compound	space group	case	theory	remark	result	observed
B11 TiAu	P4/nmm	Y substituting for Ti, 1 in 16	SevenNet-0 (machine-learned potential)	-	ΔE_sub 0.22 eV	-
SrSbO₂Cl	P2₁/m	(010) slab, 8.3 Å thick film	DFT (r2SCAN)	-	IP 5.64 eV	-
NiTeO₄	P1̄	neutral point defect Oᵢ, simulation box of 36 atoms	hybrid DFT (HSE06)	-	theoretical max. energy gap near E_F 2.538 eV; theoretical highest occupied to lowest unoccupied eigenvalue gap 2.538 eV; net spin magnetic moment per cell 0.000 Bohr magnetons; maximum local spin moment 1.753 Bohr magnetons	-
indium(III) sulfide	Pbam	-	HSE06+D3(BJ)	-	theoretical band-gap energy 2.13 eV	In2S3 (beta, tetragonal, I41/amd): band gap 2.0 eV (single crystal, optical absorption)
NaCdAs	Pnma	-	SG4	doubtful: it includes the strain energy of another functional's geometry	ΔE_f -0.33 eV/atom	-
NiCu2Al3	P4/mmm	-	DFT-LDA	doubtful: it includes the strain energy of another functional's geometry	ΔE_f -0.38 eV/atom	-
PdCuGaO₄	Imma	neutral point defect Cu_Pd, simulation box of 28 atoms	hybrid DFT (HSE06)	-	theoretical max. energy gap near E_F 0.595 eV; theoretical highest occupied to lowest unoccupied eigenvalue gap 0.595 eV; net spin magnetic moment per cell 3 Bohr magnetons; maximum local spin moment 0.767 Bohr magnetons	-
Lu₅Rh₃	P6₃/mcm	neutral point defect Rh_Lu (8-fold site), Rh-rich environment, 32 atoms per supercell	DFT (PBEsol)	-	energy of formation -1.16 eV	-
CaLa₃Se₄	Pm3̄m	neutral point defect Ca_Se (next to 6 La), simulation box of 32 atoms	DFT (r2SCAN)	-	average outward relaxation of the first-neighbor shell around the defect 0.115 angstrom; displacement d_max of the most displaced host atom 0.115 angstrom	-
ScIn6GaN8	Pm	neutral In vacancy (site 5 of 6), 32-atom cell	r²SCAN+D3(BJ)	-	net spin magnetic moment per cell 3 Bohr magnetons; maximum local spin moment 0.728 Bohr magnetons	-
Fe2Pt	Pnma	neutral Pt vacancy, 24-atom cell, Fe-rich	hybrid DFT (HSE06)	doubtful: it includes the strain energy of another functional's geometry	energy of formation 1.33 eV	-
Gd₃CuO₆	P1̄	(110) slab, 11.8 Å thick film	DFT (r2SCAN)	-	maximum local spin moment 6.908 Bohr magnetons	-